Simulation summary

1. Sb$_{2}$Te$_{3}$, 2D sheet: PBE+D3(BJ) (remark: without LO-TO splitting) ω$_{max}$(Γ) 177 cm⁻¹
2. SiGe in Cm, +0.8% biaxial strain in the (010) plane: MACE-MPA-0 (machine-learned potential) (remark: without LO-TO splitting) ω$_{max}$(Γ) 394 cm⁻¹; vs expt.: Si0.5Ge0.5 (diamond-type random alloy, Fd-3m): highest zone-centre phonon = 490 cm⁻¹ (film, 300 K, Raman scattering)
3. WC-type NbN, biaxially strained by +1.5% in the (11-20) plane, cell otherwise fixed: SevenNet-l3i5 (machine-learned potential) (remark: without LO-TO splitting) ω$_{max}$(Γ) 511 cm⁻¹
4. TiMoRe$_{2}$ in Fm-3m, #225, biaxially strained by -3% in the (110) plane, cell otherwise fixed: PBE (remark: without LO-TO splitting) ω$_{max}$(Γ) 314 cm⁻¹
5. Na$_{2}$TaNbO$_{6}$ in R3, #146: MACE-MPA-0+D3(BJ) (machine-learned potential) (remark: without LO-TO splitting) ω$_{max}$(Γ) 783 cm⁻¹
6. Cs₂AgBiCl₆ (cesium silver bismuth chloride) in Fm3̄m, No. 225, cell parameters taken from Cs₂AgInCl₆: optB88-vdW (remark: without LO-TO splitting) ω$_{max}$(Γ) 310 cm⁻¹; vs expt.: unstrained Cs2AgBiCl6 (Fm-3m): highest zone-centre phonon = 282 cm⁻¹ (powder, Raman)
7. BaCaW2S6 in P4/mmm: SevenNet-l3i5 (machine-learned potential) (remark: without LO-TO splitting) ω$_{max}$(Γ) 510 cm⁻¹
8. GeSb$_{2}$Se$_{2}$Te$_{2}$ in Imm2, #44: PET-OMat-S (machine-learned potential) (remark: without LO-TO splitting) ω$_{max}$(Γ) 196 cm⁻¹